Calculated properties

GFN1-xTB (tight binding) run on Ga4Al2P5Sb (Cm), +0.8% biaxial strain in the (010) plane finished: E_strained − E_unstrained = 1.257 meV atom⁻¹, mean biaxial stress (tension positive) = 1.078 GPa
DFT-PBEsol run on Cd4GeSiO8 (P3m1, trigonal) finished: effective mass of electrons = 0.25 mₑ
DFT-PBEsol run on Ga5P4As (R3m, rhombohedral), uniaxial [1-100] strain of +0.8% finished: length of lattice vector a = 3.898 Å, lattice parameter c = 47.41 Å, mass per unit volume = 4.395 g/cm^3, avg. NN distance rNN = 2.363 Å, smallest first-neighbour distance of gallium = 2.352 Å, longest Ga–neighbour distance in the first coordination sphere = 2.444 Å
DFT-PBEsol run on KScTi2O6 (Pmm2, orthorhombic) finished: formation energy = -3.07 eV/atom
DFT (r2SCAN) run on AuZn3SbO6 (R-3c, rhombohedral) finished: effective mass of electrons = 0.30 mₑ
MACE-MPA-0 (machine-learned potential) run on CdCu2O3 (P3m1, trigonal) finished: formation energy = -0.70 eV/atom
MACE-MPA-0 (machine-learned potential) run on Zn3SSe2 (I-4m2, tetragonal) finished: G_Hill = 28.00 GPa, Young's modulus E in the Hill approximation = 72.83 GPa, elastic tensor component C11 = 107.1 GPa, elastic tensor component C12 = 26.65 GPa, elastic tensor component C13 = 49.64 GPa, elastic tensor component C33 = 81.35 GPa
PBEsol+D3(BJ) run on infinite-layer CaCuO2, (100) biaxial strain, ε = -4.5% finished: density of states N(E) averaged over approximately EF ± 0.2 eV = 0.177 states/eV per atom, average vF = 6.534 10⁵ m/s, E_strained − E_unstrained = 45.99 meV atom⁻¹
WC run on Zr2CN (P4/mmm, tetragonal), +1.2% shear deformation between [110] and [001] finished: density of states N(E) averaged over approximately EF ± 0.4 eV = 0.266 states/eV per atom
HSE06@PBE run on paraelectric SbSI finished: calculated band gap Eg = 2.30 eV; vs expt.: optical gap 1.95 eV (paraelectric, 300 K, optical absorption edge)
DFT-PBEsol run on Si5GeN8 (Pm, monoclinic), uniaxial [100] strain of -3% finished: E_strained − E_unstrained = 8.657 meV atom⁻¹, σ_uniaxial (tensile > 0) = -7.812 GPa
DFT-PBE run on MgZnTe2 (P-4m2, tetragonal) finished: average volume per atom = 32.0 A^3/atom
DFT-PBE run on rock-salt ZrN (Fm-3m), +1% biaxial strain in the (001) plane finished: average volume per atom = 12.3 A^3/atom; vs expt.: unstrained ZrN (Fm-3m): volume 11.99 Å³/atom (diffraction)
MACE-MPA-0 (machine-learned potential) run on Sn2Ge2SeS2Te (P1) finished: formation energy = -0.26 eV/atom
DFT-PBEsol run on InScO3 (Pm-3m, cubic) finished: average volume per atom = 12.8 A^3/atom
PET-OMAD-S (machine-learned potential) run on MgZn3O4 (P3m1, trigonal), +2.4% (0001) biaxial strain, out-of-plane dimension fixed finished: E_strained − E_unstrained = 12.80 meV atom⁻¹, mean biaxial stress (tension positive) = 6.882 GPa
DFT (r2SCAN) run on HfSnS2Se2, sheet, +2% uniaxial strain in its plane, at right angles to a shortest lattice vector, other dimensions held (remark: doubtful) finished: electron affinity (EA) = 6.24 eV
RPBE run on zinc blende SiSn (remark: doubtful: it includes the strain energy of another functional's geometry) finished: energy per atom referenced to the P-3m1 structure = -53.54 meV atom⁻¹
RPBE run on Cd3ZnBr8, 2D slab, in the Cd3ZnCl8 lattice finished: mh* (harmonic average over directions) = 0.640 mₑ
HSE06@PBE run on MgPbO2 (P4mm, tetragonal), in the MgSnO2 lattice finished: calculated band gap Eg = 2.91 eV
revPBE+D3(BJ) run on Al (Fm-3m, cubic), fcc (A1) input geometry finished: bulk modulus B0 = 94 GPa; vs expt.: bulk modulus 75.5 GPa (293 K)
PET-OMAD-S (machine-learned potential) run on FePdAs2Se2 (P21, monoclinic), +3% shear deformation between [100] and [010] finished: E_strained − E_unstrained = 3.184 meV atom⁻¹, shear stress = 2.004 GPa
DFT (LDA) run on WS2, sheet finished: calculated band gap Eg = 1.99 eV
DFT (LDA) run on K4TiSe4 (P-43m) finished: bulk modulus B0 = 22 GPa